| Crystal | Symmetry | Theory | Result | experimental value |
|---|---|---|---|---|
| Ga₄MnO₈ | No. 12 | r²SCAN+U | bulk modulus 167 GPa | - |
| Al₃Pd₂U | No. 191 | r2SCAN | unscreened plasma energy of free electrons 3.84 eV; least unscreened plasma energy over polarisations 3.43 eV; lowest plasmon 15.53 eV; plasmonic quality −ε1/ε2 at 633 nm 0.12; sunlight absorbed by an opaque piece 42 %; daylight through a 10 nm film 30 % | plasma energy 5.46 eV (Optical reflectivity) |
| Tc₃W₂Sc | No. 123 | r2SCAN | absorption of a small sphere in water (400 to 700 nm) 6.7 μm²/μm³; absorption of a small sphere in water (700 to 1350 nm) 2.8 μm²/μm³ | - |
| K3YAc2O6 | C2/m | r2SCAN | mean Bader basin volume (K) 20.1 Å³; mean Bader basin volume (Y) 13.1 Å³; mean Bader basin volume (Ac) 22.5 Å³; mean Bader basin volume (O) 17.7 Å³ | - |